With HSEsol, we obtain for ordered Ti$_{0.75}$Zr$_{0.25}$O$_2$ (#25) a computed lowest direct bandgap of 4.554 eV.
With PBE, we obtain for I$_6$LiNaO$_{16}$ (#81) ((100) plane strained biaxially by +0.8%) (remark: doubtful: the cell may not be fully relaxed) a volume of 17 A^3/atom.
With PET-OMat-S (machine-learned potential), we obtain for AgS$_2$Sc (#160) a c$_{11}$ of 98.19 GPa, a c$_{12}$ of 40.18 GPa, a c$_{13}$ of 49.61 GPa, a c$_{33}$ of 141.7 GPa and a c$_{44}$ of -19.54 GPa.
With PET-MAD-S 1.6 (machine-learned potential), we obtain for ordered Si$_{0.5}$Ge$_{0.5}$ (#40) (+0.8% uniaxial deformation along [100]) a lowest zone-center optical phonon frequency (negative if imaginary) of 76.24 cm^-1.
Calculations on demicheleite-(Cl) (BiClS) (under an applied pressure of 3 GPa) with PBE+D3(BJ) yield an average electron effective mass of 1.05 mₑ.
Calculations on Chevrel-phase LiMo$_6$Se$_8$ ((0001) plane strained biaxially by -4.5%, remaining dimensions unchanged) with PBEsol yield a mean NN distance of 2.500 Å, a distance from selenium to the closest atom in its first coordination shell of 2.499 Å and a maximum first-shell bond length around selenium of 2.588 Å.
Calculations on BaO$_6$Sb$_2$ (#162) ((0001) plane strained biaxially by +0.8%) with PBEsol yield a strain perpendicular to the (0001) plane of -0.776 %.
With PBE+U, we obtain for CoF$_{10}$Ni$_2$Sr$_2$ (#12) a volume of 13 A^3/atom.
With PBEsol, we obtain for MgTe$_3$ (#113) ((001) plane strained biaxially by -3%) a strain energy of 17.68 meV/atom and an average in-plane stress (σ$_{xx}$ + σ$_{yy}$)/2 (tensile > 0) of -2.829 GPa.
With rev-vdW-DF2, we obtain for Al$_3$As$_3$N$_4$Sb$_2$ (#156) an average DOS within approximately ±0.4 eV of the Fermi level of 0.375 states/eV per atom.
With HSE06@PBE, we obtain for AlIn$_5$P$_6$ (#6) ((001) plane strained biaxially by +2%) a computed lowest direct bandgap of 1.191 eV.
When unstrained AlCu (C2/m) is measured, the volume is 14.03 Å³/atom (diffraction). Calculations on AlCu (P21/m) (+1% biaxial strain in the (010) plane) with PBEsol yield a volume of 14 A^3/atom.
Calculations on LiMn$_3$Ni$_4$O$_{12}$ (#204) with PBE+U yield a lattice constant a of 7.333 Å.
Calculations on NbO$_6$Pb$_2$Sb (#38) ((001) plane strained biaxially by -1.2%) with HSE06@PBE yield a computed band-gap energy of 0.5 eV.
Calculations on MgZnF4 (Cmmm) with SevenNet-l3i5 (machine-learned potential) yield a formation enthalpy of -3.0 eV per atom.
Calculations on AlB$_3$N$_2$P$_2$ (#38) with PET-MAD-S 1.6 (machine-learned potential) yield a shear modulus (VRH average) of 91.37 GPa and an aggregate Young's modulus Y (VRH) of 231.2 GPa.